Calculated properties

SevenNet-0 (machine-learned potential) gives PbCd2ZnSe4 [Pm] (+2.4% biaxial strain in the (001) plane, other dimensions held) (remark: without LO-TO splitting) a maximum zone-center phonon frequency (no LO-TO splitting) of 165 cm-1.

PBEsol gives PtPbBiO6 [P312] (-1.2% (0001) biaxial strain) an average volume per atom of 13.9 Å3/atom.

r²SCAN predicts that KHgBiF6 [P-6] has an average volume per atom of 14.1 Å3/atom.

HSE06 gives MgSnSSe [C2/m] a theoretical bandgap of 1.52 eV.

PBEsol gives TiNiSn [P6_3/mmc] a density of electronic states g(E) within roughly 0.2 eV on either side of the Fermi level of 0.922 states/eV per atom, a directionally averaged bare plasma frequency of 4.185 eV, a Drude ħω_p (ab-plane component) of 2.568 eV, an ωp ∥ c of 6.273 eV, a direction-averaged resistivity scaling figure of merit (ρ0λ) of 9.298 10⁻¹⁶ Ω m² and a basal-plane ρλ of 25.99 10⁻¹⁶ Ω m².

PBEsol predicts that In4PNSb2 [Amm2] has a formation energy per atom of 0.12 eV per atom.

GFN1-xTB (tight binding) gives monoclinic Ga2O3 (+1.5% (010) biaxial strain) an average volume per atom of 11.4 Å3/atom. Experimentally, unstrained Ga2O3 (C2/m) has a volume of 10.44 Å³/atom (273 K, diffraction).

r²SCAN gives AgAlTe2 [P3m1] an average volume per atom of 27.0 Å3/atom. In experiments on AgAlTe2 (I-42d), the volume is 29.31 Å³/atom (diffraction).

SCAN gives IrPdSi2 [Pmn2_1] a density of electronic states g(E) within roughly 0.2 eV on either side of the Fermi level of 0.160 states/eV per atom.

HSE06 predicts that HfTi2ZrO8 [Imm2] has a density of 5.973 g/cm^3, an average nearest-neighbour interatomic distance of 1.962 Å, a cell parameter a of 6.655 Å, a lattice constant b of 6.672 Å, a cell parameter along the c axis of 6.179 Å and an average distance from the Zr site to its 6 nearest neighbors of 2.082 Å.

PET-MAD-S 1.6 (machine-learned potential) predicts that Ga4AlN2Sb3 [R3m] has an average volume per atom of 21.4 Å3/atom.

PBEsol gives Ca2Sn3Zn [P1] an average volume per atom of 25.3 Å3/atom.